First-principles data

Calculations on AuGa4Pt3Sr2 (space group P-4m2) with LAK yield a calculated band gap of 0.00 eV. Calculations on Hf4ZrS6Se4 (space group P3m1) (at 1 GPa) with TPSSh yield a calculated band gap of 1.08 eV. With HSE03, we obtain for C10H7F2N3O (space group P-1) (at 1 GPa) a calculated band gap of 3.97 eV. With GW (G0W0 from HSE06), we obtain for C16H2Br2F10N4 (space group P-1) (at p = 6 GPa) a calculated band gap of 3.83 eV. Calculations on Al6As2PSb3 (space group Cm) with evGW@r2SCAN yield a calculated band gap of 1.46 eV. With HSE, we obtain for cadmium gallium oxide (space group P-42m) a calculated band gap of 3.10 eV. Measurements on CdGa2O4 (Fd-3m) find a band gap of 3.5 eV (powder, diffuse reflectance). With MS0, we obtain for NRhSr2Zn (space group P4/mmm) a calculated band gap of 0.00 eV. With GW (G0W0 from HSE06), we obtain for Al8AsN2P3Sb2 (space group C2) (same cell size and shape as Ga8N2AsP3Sb2) a calculated band gap of 1.76 eV.